Computed values

SrZrN2 (R-3m, No. 166) / LDA / atomic volume: 13.9 Å3/atom
InB3N4 (Cm, No. 8), (001)-plane biaxial strain: +1%, cell clamped out of plane / HSE06 / computed smallest direct gap: 1.927 eV
Hf2NbAl (P4/mmm), on the lattice of Hf2ZrAl / HISS / computed E_gap: 0.00 eV
Ga4AlN5 (Imm2, No. 44) / HSE06 / computed E_gap: 3.40 eV [experimental value: Al0.2Ga0.8N (alloy, P63mc): band gap = 3.81 eV (film, photoluminescence peak)]